DFT results

At the DFT (PBE) level, CsAgCu₂Se₂ (P-31m) shows a V/N of 33.0 Å³ per atom. According to r²SCAN+rVV10, Sr2NbO3N (Cmcm) has a V/N of 14.7 Å³ per atom. At the r²SCAN+rVV10 level, Cs₂Ag₂CrS₄ (Fddd) shows a ρ of 4.34 g/cm3, a formation energy with respect to competing phases of 49 meV per atom and a cohesive energy (E_coh) of 3.50 eV per atom. At the the Hubbard-I limit (on PBEsol, with multiplets scaled to measurement) level, SmGaGe (I4₁md) shows an unoccupied 4f level position (EF = 0) of 1.01 eV and a Ln valence from DFT+Hubbard-I of 3. According to r2SCAN meta-GGA, Pa3Pt2CuP3 (P-6m2) has a formation energy of -1.08 eV per atom. At the r2SCAN meta-GGA level, RbVWBr6 (P3m1) shows a magnetic moment of 0.00 μB/atom. According to r2SCAN meta-GGA, CsKTlGa₂ (I4/mmm) has a shear elastic modulus of 11 GPa and a Young's modulus of 27 GPa. At the DFT (PBE) level, KReO4 (I41/a) shows a shear elastic modulus of 10 GPa and a Young's modulus of 25 GPa.